Formula, Symmetry, Functional, Remark, Energy of formation [eV per atom], expt.
tetragonal Ag₂ZnO₄, "I4₁/a, tetragonal", N12, -, -0.3, -
MgLaAuGe2, I-4m2, PET-MAD-S 1.6 (machine-learned potential), -, -0.7, -
BaCa2MgO, P4/mmm, LDA, -, -1.3, -
AgPt2Zn, I-4m2, TM, -, -0.2, -
monoclinic SrAuSi₂P₃, "P2₁/m, monoclinic", SevenNet-0 (machine-learned potential), -, -0.5, -
CuAgGe2N2O2, Pm, HSE06, -, -0.5, -
hexagonal SrPtAs, "P6₃/mmc, hexagonal", rSCAN, -, -1.1, -
Hf3TaCN3, Pmm2, r2SCAN-L, -, -1.5, -
monoclinic Ga₆P₃SbAs₂, "Cm, monoclinic", HSE06, -, -0.4, -
orthorhombic ScPdZn, "Cmcm, orthorhombic", LDA, -, -0.7, -
cubic Ca₂YAuO₆, "Fm3̄m, cubic", HSE06, doubtful: it includes the strain energy of another functional's geometry, -2.0, -
trigonal NbV₃CN₃, "P3m1, trigonal", PET-OMat-S (machine-learned potential), -, -0.9, -
hexagonal LaGa₂, "P6/mmm, hexagonal", vdW-DF2, -, -0.6, "formation enthalpy = -207 kJ/mol (298.15 K, liquid gallium solution calorimetry)"
HfSi, Cmcm, LDA, doubtful: it includes the strain energy of another functional's geometry, -0.9, HfSi (Pnma): formation enthalpy = -142 kJ/mol (298 K)
monoclinic Cs₄H₄S₂TeSe, "Cm, monoclinic", r2SCAN+D3(BJ), doubtful: it includes the strain energy of another functional's geometry, -0.9, -
CsRbCaCl4, I4mm, r²SCAN, -, -2.5, -